{"compound": "Al4CdMgY6", "space_group": "No. 123", "system": "superlattice period 1 + 1", "method": "DFT-HSE06", "volume [Å³/atom]": 24.4}
{"compound": "AuBaSn", "space_group": "No. 62", "method": "DFT-PBEsol", "volume [Å³/atom]": 27.5}
{"compound": "SSe3Sn4", "space_group": "No. 6", "method": "r²SCAN+rVV10", "volume [Å³/atom]": 26.7}
{"compound": "B3C3W4", "space_group": "No. 12", "system": "superlattice period 2 + 2", "method": "DFT-r2SCAN", "volume [Å³/atom]": 10.0}
{"compound": "O1-lithium titanium disulfide", "method": "HISS", "volume [Å³/atom]": 15.5, "observed": "volume 16.03 Å³/atom (diffraction)"}
{"compound": "MnNb5", "space_group": "No. 65", "method": "SevenNet-l3i5 (machine-learned potential)", "volume [Å³/atom]": 17.2}
{"compound": "Co10CuPd", "space_group": "P-6m2", "system": "2 + 2 superlattice", "method": "SevenNet-l3i5 (machine-learned potential)", "volume [Å³/atom]": 11.5}
{"compound": "Al2CaPd4Sr", "space_group": "No. 11", "system": "superlattice period 2 + 2", "method": "MACE-MPA-0 (machine-learned potential)", "volume [Å³/atom]": 21.6}
{"compound": "TaNbS4", "space_group": "P-3m1", "system": "2 + 2 superlattice", "method": "HSE06+D3(BJ)", "volume [Å³/atom]": 17.8}
{"compound": "CoIrNb2Si2", "space_group": "No. 115", "system": "superlattice period 2 + 2", "method": "DFT (LDA)", "volume [Å³/atom]": 15.5}
{"compound": "MnTe", "space_group": "Fm-3m", "method": "TM", "remark": "not the ground state", "volume [Å³/atom]": 22.9, "observed": "MnTe (P63/mmc): volume 25.25 Å³/atom (diffraction)"}
{"compound": "CoFeIr4Mo2", "space_group": "No. 47", "system": "superlattice period 2 + 2", "method": "DFT-r2SCAN", "volume [Å³/atom]": 13.5}
{"compound": "Al2Fe6N", "space_group": "No. 123", "method": "DFT-PBEsol", "volume [Å³/atom]": 10.7}
{"compound": "BaCaCuGe3Zn4", "space_group": "No. 115", "system": "superlattice period 2 + 2", "method": "PET-OMAD-S (machine-learned potential)", "volume [Å³/atom]": 19.2}
{"compound": "TaTiCo2Pt2Al2", "space_group": "Pmm2", "system": "1 + 1 superlattice", "method": "MACE-MPA-0 (machine-learned potential)", "volume [Å³/atom]": 14.1}
{"compound": "NbPd6Ta", "space_group": "No. 25", "system": "superlattice period 1 + 1", "method": "MACE-MPA-0 (machine-learned potential)", "volume [Å³/atom]": 15.6}
{"compound": "InP", "space_group": "P42/mnm", "method": "DFT-HSE06", "volume [Å³/atom]": 27.1, "observed": "InP (F-43m): volume 25.03 Å³/atom (diffraction)"}
{"compound": "Al2CoNiTi", "space_group": "No. 6", "system": "superlattice period 1 + 1", "method": "MACE-MPA-0 (machine-learned potential)", "volume [Å³/atom]": 13.3}
{"compound": "cubic perovskite calcium zirconium oxide", "method": "rigid-ion Morse (force field)", "volume [Å³/atom]": 14.0, "observed": "volume 12.99 Å³/atom (diffraction)"}
{"compound": "CoIrMoW", "space_group": "No. 123", "system": "superlattice period 1 + 1", "method": "DFT-r2SCAN", "volume [Å³/atom]": 13.9}
{"compound": "zirconium orthogermanate", "space_group": "No. 141", "method": "DFT-PBEsol", "volume [Å³/atom]": 11.7, "observed": "ZrGeO4 (I41/a): volume 10.41 Å³/atom (diffraction)"}
{"compound": "AgAuV", "space_group": "No. 8", "system": "superlattice period 1 + 1", "method": "PET-OMAD-S (machine-learned potential)", "volume [Å³/atom]": 15.6}
{"compound": "Co2Cu3Pd3", "space_group": "Pmmn", "system": "2 + 2 superlattice", "method": "DFT-HSE06", "volume [Å³/atom]": 13.5}
{"compound": "Ni3Li", "space_group": "Pm-3m", "method": "MACE-MPA-0 (machine-learned potential)", "volume [Å³/atom]": 11.0}
{"compound": "CaF4Sr", "space_group": "No. 123", "system": "superlattice period 3 + 3", "method": "DFT-PBEsol", "volume [Å³/atom]": 14.6}
{"compound": "AlInPt", "space_group": "No. 123", "system": "superlattice period 2 + 2", "method": "SevenNet-l3i5 (machine-learned potential)", "volume [Å³/atom]": 19.9}
{"compound": "AsGa2In2P2Sb", "space_group": "No. 5", "system": "superlattice period 1 + 1", "method": "SevenNet-0 (machine-learned potential)", "volume [Å³/atom]": 26.3}
{"compound": "TiW", "space_group": "No. 221", "method": "DFT-r2SCAN", "volume [Å³/atom]": 15.9}
{"compound": "AlNbRu2", "space_group": "No. 123", "method": "DFT-PBEsol", "volume [Å³/atom]": 14.3, "observed": "AlNbRu2 (Fm-3m): volume 14.43 Å³/atom (diffraction)"}
{"compound": "Co6TaTi", "space_group": "No. 129", "system": "superlattice period 2 + 2", "method": "EAM (force field)", "volume [Å³/atom]": 12.5}
{"compound": "AlGaTe3", "space_group": "No. 44", "system": "superlattice period 1 + 1", "method": "DFT-HSE06", "volume [Å³/atom]": 36.0}
{"compound": "SSeY", "space_group": "No. 47", "system": "superlattice period 1 + 1", "method": "MACE-MPA-0 (machine-learned potential)", "volume [Å³/atom]": 24.2}